Compound; Space group; Case; Theory; Strong-absorption onset (α = 10 μm⁻¹) [eV]; Power reflection coefficient at 589 nm [%]; Real refractive index (589 nm); Imaginary part of the refractive index at 589 nm; Real refractive index (193 nm); Imaginary part of the refractive index at 193 nm; lab value
LaO₁₂Sc₂Y₅; P1; under 6 GPa pressure; r²SCAN; 5.505; 11.54; 2.029; 0.000; 2.729; 0.733; -
Pt₂S₃Se₅Sn₂; Pm; using the Ti₂Pt₂S₃Se₅ cell parameters; r2SCAN+rVV10; 1.704; 48.31; 4.705; 1.966; 2.358; 2.124; -
MgO₃Sn₂; Pmn2₁; +2% equibiaxial strain in (001), other strain components zero; r2SCANh; 2.685; 17.83; 2.462; 0.000; 1.651; 0.868; -
CIn₂S; I4̄2d; ε = +4.5% along [110], all other strain components zero; r²SCAN; 2.371; 26.88; 3.108; 0.356; 1.805; 1.960; -
Br₄CdNa₂; Cmmm; ε = -2.25% along [001], all other strain components zero; r²SCAN; 4.757; 9.116; 1.865; 0.000; 2.315; 0.398; -
kesterite Cu2ZnGeS4; I-4; -2% uniaxial strain along [110]; PBEsol; 1.488; 27.32; 2.843; 0.936; 2.493; 2.143; unstrained Cu2ZnGeS4 (I-4): refractive index 2.65 (at 886 nm, variable-angle spectroscopic ellipsometry)
Cd₂S₂SeTeZn₂; Ama2; -; PBE0; 3.803; 18.49; 2.509; 0.022; 2.964; 1.653; -
BiCsSr; P4/nmm; -; r²SCAN; 2.096; 30.17; 3.362; 0.480; 0.971; 0.951; -
MoO₆Pb₃; C2/m; -3% isotropic strain within the (001) plane; HSE06; 3.151; 21.29; 2.713; 0.001; 2.043; 1.417; -
SiBr₄ (tetrabromosilane); C2/c; -; HSE06+D3; 6.033; 6.922; 1.714; 0.000; 2.215; 0.225; -
AlGaSe₂; P6̄m2; -3% isotropic strain within the (0001) plane; DD-r2SCANH; 3.941; 20.30; 2.640; 0.000; 2.670; 2.123; -
Sb₂S₃ (antimony sulfide); R3̄c; -; r2SCAN-L; 1.976; 39.21; 4.238; 0.669; 1.327; 1.737; Sb2S3 (Pnma): refractive index 3.308 (at 1550 nm, crystalline state, ellipsometry)
In₄S₂Se₃Te; Pm; under 3 GPa pressure; r2SCAN+D3(BJ); 2.121; 31.77; 3.519; 0.458; 1.932; 2.070; -
CH₆N₃O₄Re; P1̄; under 2 GPa pressure; HSE06+D3(BJ); 5.557; 9.400; 1.884; 0.000; 1.682; 1.047; -
Ag₂HgS₂Se₂Sn; C2; -; B3PW91; 2.141; 24.69; 2.895; 0.454; 2.172; 1.271; -
SnPbMg2Se2Te2; P3m1; -3% biaxial strain in the (0001) plane; PBEsol; 1.972; 39.58; 4.277; 0.684; 1.353; 1.964; -
SrAl2O4; P21; -1.5% biaxial strain in the (010) plane; revM11; 12.52; 3.582; 1.467; 0.000; 1.513; 0.000; unstrained SrAl2O4 (P21): refractive index 1.663 (at 589 nm, greatest principal value)
stannite Cu2ZnSiS4; I-42m; +0.8% biaxial strain in the (110) plane; r²SCAN; 2.970; 23.71; 2.896; 0.074; 2.454; 1.473; -
AgAlGeS₄; I4̄; uniaxial [001] strain of +1%; HSE06; 3.570; 19.06; 2.550; 0.000; 2.817; 1.916; -
Bi2InO4F; C2/m; -0.8% biaxial strain in the (001) plane; r²SCAN; 3.824; 17.67; 2.450; 0.000; 2.465; 1.379; -
CuPSSi; R3m; -; PBE0; 2.956; 25.31; 3.025; 0.000; 2.675; 2.316; -
SrB₂O₄ (strontium metaborate); Cccm; using the CaB₂O₄ cell parameters; r2SCAN-L; 8.970; 7.308; 1.741; 0.000; 1.911; 0.055; unstrained SrB2O4 (Pbcn): refractive index 1.66 (powder, at 589 nm, greatest principal value, grain immersion)
4H-ZnS; P63mc; +0.5% biaxial strain in the (11-20) plane; evGW@r2SCAN; 5.145; 15.12; 2.272; 0.000; 3.146; 0.901; unstrained ZnS (zincblende, F-43m): refractive index 2.25 (at 10600 nm)
antifluorite magnesium germanide; Fm3̄m; -; HSE06; 2.309; 41.80; 4.654; 0.138; 0.679; 2.347; refractive index 3.9 (at 550 nm, approximate value)